Calculated properties

RhPt$_{2}$ in P$\bar{3}$m1
functional: r2SCAN
remark: without LO-TO splitting
maximum zone-center phonon frequency (no LO-TO splitting): 204 cm^-1

eta-AuSn$_{4}$ in Ccce, -3% [100] uniaxial strain
functional: PBEsol
remark: without LO-TO splitting
maximum zone-center phonon frequency (no LO-TO splitting): 144 cm^-1

Cu$_{2}$IrHg in P4/mmm, fixed Cu$_{2}$IrZn cell
functional: PBEsol
remark: without LO-TO splitting
maximum zone-center phonon frequency (no LO-TO splitting): 273 cm^-1

cubic dicalcium stannide in Fm$\bar{3}$m
functional: PET-OMat-S (machine-learned potential)
remark: without LO-TO splitting
maximum zone-center phonon frequency (no LO-TO splitting): 167 cm^-1

KLaSe$_{2}$ in R$\bar{3}$m
functional: PBEsol
remark: without LO-TO splitting
maximum zone-center phonon frequency (no LO-TO splitting): 168 cm^-1

Sr$_{2}$Sn in Fm$\bar{3}$m
functional: PBEsol
remark: without LO-TO splitting
maximum zone-center phonon frequency (no LO-TO splitting): 112 cm^-1

aluminum monoxycarbide in I$\bar{4}$2d
functional: PBEsol
remark: without LO-TO splitting
maximum zone-center phonon frequency (no LO-TO splitting): 804 cm^-1

galena (PbS) in Fm-3m, +3% uniaxial strain along [110], other dimensions held
functional: r2SCAN+rVV10
remark: without LO-TO splitting
maximum zone-center phonon frequency (no LO-TO splitting): 55 cm^-1
experimental value: unstrained PbS (Fm-3m): highest zone-centre phonon = 65.04 cm⁻¹ (300 K, zone-centre TO phonon)

HfZr$_{2}$S$_{2}$Se$_{2}$Te$_{2}$ in Cm
functional: rVV10
remark: without LO-TO splitting
maximum zone-center phonon frequency (no LO-TO splitting): 302 cm^-1

bismuth bromide in C2/m
functional: r2SCAN+rVV10
remark: without LO-TO splitting
maximum zone-center phonon frequency (no LO-TO splitting): 168 cm^-1

HfSnS$_{4}$ in C2/m
functional: rev-vdW-DF2
remark: without LO-TO splitting
maximum zone-center phonon frequency (no LO-TO splitting): 324 cm^-1

ordered In$_{0.75}$Ga$_{0.25}$Te in R3m
functional: MACE-MPA-0+D3(BJ) (machine-learned potential)
remark: without LO-TO splitting
maximum zone-center phonon frequency (no LO-TO splitting): 229 cm^-1

Na$_{2}$PbGeSe$_{4}$ in Cm, +1.5% (010) biaxial strain
functional: HSE06
remark: without LO-TO splitting
maximum zone-center phonon frequency (no LO-TO splitting): 278 cm^-1

ordered MgS$_{0.25}$Se$_{0.5}$Te$_{0.25}$ in P$\bar{4}$m2
functional: r2SCAN
remark: without LO-TO splitting
maximum zone-center phonon frequency (no LO-TO splitting): 343 cm^-1

CoCuAl in P4/nmm
functional: PBEsol
remark: without LO-TO splitting
maximum zone-center phonon frequency (no LO-TO splitting): 328 cm^-1

ordered GaAs$_{0.8}$Sb$_{0.2}$ in R3m, P = 6 GPa
functional: PET-OMAD-S (machine-learned potential)
remark: without LO-TO splitting
maximum zone-center phonon frequency (no LO-TO splitting): 286 cm^-1

WRh$_{7}$ in Fm$\bar{3}$m
functional: PBEsol
remark: without LO-TO splitting
maximum zone-center phonon frequency (no LO-TO splitting): 250 cm^-1

TaIrCo$_{4}$ in F$\bar{4}$3m
functional: PBEsol
remark: without LO-TO splitting
maximum zone-center phonon frequency (no LO-TO splitting): 396 cm^-1

MgYIr$_{2}$Ga$_{2}$ in P$\bar{3}$m1, +1% (0001) biaxial strain
functional: r2SCAN
remark: without LO-TO splitting
maximum zone-center phonon frequency (no LO-TO splitting): 293 cm^-1

CaHgCl$_{2}$ in R$\bar{3}$m
functional: LDA
remark: doubtful: it relaxed to a cell whose proportions differ from the given one's by over 8%; without LO-TO splitting
maximum zone-center phonon frequency (no LO-TO splitting): 279 cm^-1

Lu$_{2}$YBiO$_{6}$ in R3, fixed Lu$_{2}$BiSbO$_{6}$ cell
functional: r2SCAN
remark: without LO-TO splitting
maximum zone-center phonon frequency (no LO-TO splitting): 578 cm^-1

barium peroxide in Cmcm
functional: PBEsol
remark: without LO-TO splitting
maximum zone-center phonon frequency (no LO-TO splitting): 895 cm^-1
experimental value: BaO2 (I4/mmm): highest zone-centre phonon = 843 cm⁻¹ (powder, Raman)

CoMo3 in Immm
functional: r2SCAN
remark: without LO-TO splitting
maximum zone-center phonon frequency (no LO-TO splitting): 258 cm^-1

BaAu2GaGe in I-4m2, -2.25% biaxial strain in the (110) plane, other dimensions held
functional: r2SCAN
remark: without LO-TO splitting
maximum zone-center phonon frequency (no LO-TO splitting): 183 cm^-1